DFT results

When ZrTiO4 in P-4m2 (at 2.5 GPa) is calculated with GW (G0W0 from PBE), the calculated smallest direct gap is 3.965 eV. In the lab, ZrTiO4 (alloy, Pbcn) at ambient pressure shows a band gap of 3.65 eV (diffuse reflectance at room temperature).
We ran DFT-PBE on Ti2N2O in I4/mmm (remark: doubtful) and found that its CBM effective mass is 0.27 m0.
We ran PET-MAD-S 1.6 (machine-learned potential) on zinc-blende GaAs in F-43m (+1.2% biaxial strain in the (110) plane) and found that its average volume per atom is 23.2 Å³ per atom. As measured, unstrained GaAs (F-43m) has a volume of 22.59 Å³/atom (diffraction).
We ran DFT-r2SCAN on Hf2ZrNbSi4 in Pmm2 and found that its average volume per atom is 17.3 Å³ per atom.